{"compound": "WS2", "space_group": "P63/mmc", "system": "+1.2% uniaxial strain along [11-20]", "method": "PBE+D3(BJ)", "calculated energy band gap [eV]": 0.9, "experiment": "unstrained WS2 (P63/mmc): band gap 1.4 eV (bulk, indirect)"}
{"compound": "rutile MgF2", "space_group": "P42/mnm", "system": "+1% biaxial strain in the (001) plane", "method": "DFT (PBEsol)", "calculated energy band gap [eV]": 6.8, "experiment": "unstrained MgF2 (P42/mnm): optical gap 11.8 eV (single crystal)"}
{"compound": "rhombohedral F2HLi", "space_group": "R-3m, rhombohedral", "method": "DFT (PBE)", "calculated energy band gap [eV]": 8.3}
{"compound": "cotunnite HfO2", "space_group": "Pnma, orthorhombic", "system": "+2% biaxial strain in the (010) plane", "method": "HSE06@PBE", "calculated energy band gap [eV]": 4.8, "experiment": "unstrained HfO2 (phase not stated): band gap 5.8 eV"}
{"compound": "tetragonal ordered Ga0.5Al0.5Sb", "space_group": "P-4m2, tetragonal", "method": "PBE0", "calculated energy band gap [eV]": 1.6}
{"compound": "Y3NiAlS7", "space_group": "P63", "system": "spins ferromagnetic", "method": "hybrid DFT (HSE06)", "calculated energy band gap [eV]": 2.5}
{"compound": "rocksalt NY", "method": "hybrid DFT (HSE06)", "calculated energy band gap [eV]": 1.1, "experiment": "band gap 1.5 eV"}
{"compound": "tetragonal MgPbTe4Zn2", "space_group": "P-4m2, tetragonal", "method": "PBE+D3", "calculated energy band gap [eV]": 1.0}
{"compound": "monoclinic O3RuSr", "space_group": "C2/m, monoclinic", "system": "+2% biaxial strain in the (100) plane", "method": "DFT (PBE)", "calculated energy band gap [eV]": 0.0, "experiment": "unstrained O3RuSr (phase not stated): band gap 0 eV (metallic, no gap)"}
{"compound": "trigonal ordered Sn0.25Si0.75C", "space_group": "P3m1, trigonal", "system": "-3% biaxial strain in the (0001) plane", "method": "PBE0", "calculated energy band gap [eV]": 2.2}
{"compound": "trigonal ordered In0.5Ga0.5N", "space_group": "P3m1, trigonal", "system": "+1.5% uniaxial strain along [1-100]", "method": "GW (G0W0@PBEsol)", "calculated energy band gap [eV]": 0.9, "experiment": "In0.5Ga0.5N (alloy, wurtzite, P63mc): band gap 1.75 eV (film, 295 K, optical absorption)"}
{"compound": "tetragonal ordered Mg0.5Hg0.5S", "space_group": "P-4m2, tetragonal", "method": "hybrid DFT (HSE06)", "calculated energy band gap [eV]": 2.0}
{"compound": "monoclinic LaLuO8Ta2", "space_group": "C2, monoclinic", "system": "-1.2% biaxial strain in the (100) plane", "method": "DFT-LDA", "calculated energy band gap [eV]": 3.8}
{"compound": "OZn", "system": "free-standing 2D crystal, +1.5% biaxial strain in its plane", "method": "HSE06@PBE", "calculated energy band gap [eV]": 2.4}
{"compound": "orthorhombic ordered In0.75Ga0.25P", "space_group": "Pmmm, orthorhombic", "system": "at 3 GPa", "method": "DFT (r2SCAN)", "calculated energy band gap [eV]": 0.0, "experiment": "In0.75Ga0.25P (P63mc): band gap 1.6 eV (nanostructure, 10 K, photoluminescence assigned to band-to-band emission)"}
{"compound": "monoclinic ordered In0.625Al0.375N", "space_group": "C2/m, monoclinic", "system": "C2/m order with 58% unlike pairs", "method": "HSE06@PBE", "remark": "doubtful: the cells may differ in a second way, such as a distortion that only some of them made, so their differences needn't come from the stated change", "calculated energy band gap [eV]": 1.6}